First-principles data

wurtzite ZnO (P63mc) / DFT-PBE / volume 12.4 Å³/atom; vs experiment: volume = 11.90 Å³/atom (293 K, diffraction)
Ba4CuCrO6 (#63) / PBE+U / energy of formation -2.45 eV/atom
InGa2Al3Sb6 (#6) / MACE-MPA-0 (machine-learned potential) / energy of formation -0.15 eV/atom
CrMnO4 (#65), uniaxial strain ε = +1.6% along [001] / DFT-PBE / lattice constant a 6.255 Å / lattice constant b 6.259 Å / lattice constant c 2.936 Å / density 4.938 g/cm³ / mean distance to the nearest neighbour 1.908 Å / shortest distance from O to its first shell of neighbours 1.908 Å
ordered Cd0.2Zn0.8S (#156), (0001) in-plane biaxial strain of +2% / mBJ / mean electron mass 0.36 m_e
TaGe (P63/mmc), at 4.5 GPa / DFT (LDA) / density of states at the Fermi level 0.472 states/eV per atom
Cu2AgF4 (#65) / DFT-r2SCAN / density of states within about 0.2 eV of the Fermi level 0.427 states/eV per atom / spin polarisation near the Fermi level -100 % / largest spin moment on one atom 0.430 μB
HfC (#225), using the TaC cell parameters / DFT-PBE / density of states within about 0.2 eV of the Fermi level 0.136 states/eV per atom
HfWCoSi2 (#119), under biaxial strain of +3% in the (001) plane, other dimensions fixed / DFT-PBEsol (remark: doubtful) / energy relative to the unstrained cell 30.76 meV/atom
ZrCuPb (#194), (0001) in-plane biaxial strain of -1.2% / rev-vdW-DF2 / density of states within about 0.2 eV of the Fermi level 0.376 states/eV per atom
fcc Ba / PBE+SOC / density of states within about 0.2 eV of the Fermi level 1.675 states/eV per atom / mean Fermi velocity 2.394 10⁵ m/s
Pd (Fm-3m) / DFT-PBE / density of states within about 0.2 eV of the Fermi level 2.110 states/eV per atom / mean Fermi velocity 2.949 10⁵ m/s / shear modulus (Hill average) 39.67 GPa / Young's modulus (Hill average) 110.4 GPa / elastic constant C11 193.7 GPa / elastic constant C12 156.8 GPa; vs experiment: shear modulus = 44 GPa (ultrasonic pulse-echo overlap), Young's modulus = 115 GPa, C11 = 227 GPa (fcc, 300 K), C12 = 176.1 GPa (0 K, adiabatic)
AlSi2TaO8 (#119) / SevenNet-l3i5 (machine-learned potential) / volume 10.0 Å³/atom
zinc-blende GaAs, (001) in-plane biaxial strain of -1.5% / PBEsol0 / computed band gap 1.81 eV; vs experiment: unstrained GaAs (F-43m): band gap = 1.43 eV (bulk)
SrGeO2, free-standing 2D crystal / DFT-r2SCAN / hole mass (harmonic mean over directions) 1.628 m_e
pyrochlore In2Ge2O7, under an applied pressure of 1.5 GPa / DFT-PBEsol / static permittivity 19.3
In2SeS (R3m) / PBE+D3(BJ) / density 5.143 g/cm³ / mean distance to the nearest neighbour 2.592 Å / lattice constant a 3.949 Å / mean distance from the In site to its 4 nearest neighbours 2.640 Å
ordered Ge0.25Si0.75O2 (#47) / DFT (LDA) (remark: doubtful: it includes the strain energy of another functional's geometry) / energy of formation -2.85 eV/atom
Mn3PtTe4 (#12), magnetic ordering: ferromagnetic / DFT-PBE / net moment 1.28 μB/atom
YScAlN3 (#44) / DFT-PBE / lattice constant a 3.167 Å / lattice constant b 4.681 Å / lattice constant c 9.523 Å / density 4.772 g/cm³ / mean distance to the nearest neighbour 2.168 Å
V3TaNb2C6 (#174) / MACE-MPA-0 (machine-learned potential) / volume 11.4 Å³/atom
MnZn2S3 (#119) / r²SCAN+rVV10 / net moment 0.00 μB/atom
B1 HfN / optB88-vdW / density of states within about 0.2 eV of the Fermi level 0.308 states/eV per atom / mean Fermi velocity 10.71 10⁵ m/s / shear modulus (Hill average) 159.2 GPa / Young's modulus (Hill average) 399.9 GPa / elastic constant C11 590.7 GPa / elastic constant C12 115.2 GPa; vs experiment: shear modulus = 174 GPa (rock salt), Young's modulus = 420 GPa (ceramic, 298 K, 5% porosity), C11 = 679 GPa (rock salt), C12 = 119 GPa (295 K, neutron scattering)
PdSe2 (Pa-3) / DFT-PBEsol / volume 19.4 Å³/atom; vs experiment: PdSe2 (Pbca): volume = 21.20 Å³/atom (diffraction)